First-principles data

Within r²SCAN, MgO2 (space group #187) is found to have a calculated least direct gap of 3.37 eV. As measured, MgO2 (Pa-3) has an optical gap of 4.41 eV (nanostructure, UV-Vis absorption).
Li2CaTe2 (space group #164) was studied in r²SCANh, where its calculated least direct gap equals 4.28 eV and its density equals 3.84 g/cm³.
rock-salt GeS (space group #225) was studied in HSE, where its calculated least direct gap equals 0.10 eV, its calculated band gap with spin-orbit coupling equals 0.08 eV, its density equals 4.41 g/cm³ and its energy above competing phases equals 178 meV/atom. When GeS (Pnma) is measured, the smallest direct gap is 1.6 eV (single crystal, room-temperature absorption) and the band gap is 1.8 eV (300 K). When GeS (amorphous) is measured, the density is 3.31 g/cm³ (freshly precipitated powder).
Within HSE, Y5Ni4AuSnSb4 (space group #82) is found to have a calculated least direct gap of 0.94 eV.
Within r²SCAN+rVV10, C (space group #71) is found to have a calculated least direct gap of 1.09 eV. Experimentally, C (diamond, Fd-3m) has a smallest direct gap of 7.02 eV (single crystal, 295 K, reflectance).
KN3H (space group #1) was studied in HSE, where its calculated least direct gap equals 4.15 eV, its density equals 1.56 g/cm³ and its energy above competing phases equals 39 meV/atom.
Ca3MgTe4 (space group #221) was studied in HSE, where its calculated least direct gap equals 0.98 eV.
Within HSE, BeSiS3 (space group #21) is found to have a calculated least direct gap of 3.34 eV.
Within HSE, MoB3As5 (space group #156) is found to have a calculated least direct gap of 0.82 eV.
CdGa2SnP4 (space group I-42m) was studied in HSE06+D3, where its calculated least direct gap equals 1.86 eV, its calculated band gap with spin-orbit coupling equals 1.83 eV, its density equals 4.67 g/cm³ and its energy above competing phases equals 27 meV/atom.
B17O21N3 (space group C2) was studied in HSE, where its calculated least direct gap equals 6.68 eV, its density equals 1.27 g/cm³ and its energy above competing phases equals 23 meV/atom.
red lead (Pb3O4) was studied in HSE, where its calculated least direct gap equals 2.15 eV.
HgTc2O8 (space group #147) was studied in HSE, where its calculated least direct gap equals 3.75 eV.
Within r²SCANh, Ba3ScBi3 (space group #12) is found to have a calculated least direct gap of 1.55 eV, a density of 5.87 g/cm³ and an energy above competing phases of 40 meV/atom.
InSbSi2Te6 (space group #146) was studied in HSE, where its calculated least direct gap equals 1.46 eV.
Within HSE, Ag2ScIrO4 (space group #162) is found to have a calculated least direct gap of 2.06 eV, a calculated band gap with spin-orbit coupling of 1.77 eV, a density of 8.05 g/cm³ and an energy above competing phases of 78 meV/atom.
high-temperature tetragonal NbO(PO4) was studied in HSE, where its calculated least direct gap equals 5.28 eV, its calculated band gap with spin-orbit coupling equals 4.99 eV, its density equals 3.95 g/cm³ and its energy above competing phases equals 22 meV/atom.
CdInPS (space group #160) was studied in HSE, where its calculated least direct gap equals 1.53 eV, its calculated band gap with spin-orbit coupling equals 1.48 eV, its density equals 4.70 g/cm³ and its energy above competing phases equals 14 meV/atom.
Within r²SCAN+rVV10, As2Te3 (space group #62) (no spin) is found to have a calculated least direct gap of 0.50 eV. Measurements on As2Te3 (monoclinic, C2/m) find a band gap of 1.0 eV (0 K).
(PH4)Cl·3HF (space group P1) was studied in HSE, where its calculated least direct gap equals 6.99 eV.
AlSbSe3 (space group #36) was studied in HSE, where its calculated least direct gap equals 2.06 eV.
Cr2PN3 (space group #36) was studied in HSE, where its calculated least direct gap equals 2.13 eV.
SrTb2S4 (space group #62) was studied in HSE (remark: 4f levels left out), where its calculated least direct gap equals 2.61 eV and its calculated band gap with spin-orbit coupling equals 2.59 eV. As measured, SrTb2S4 (Pnma) has a band gap of 2.88 eV (orthorhombic).
SnSi (space group P63mc) was studied in HSE, where its calculated least direct gap equals 0.71 eV, its density equals 4.50 g/cm³ and its energy above competing phases equals 159 meV/atom.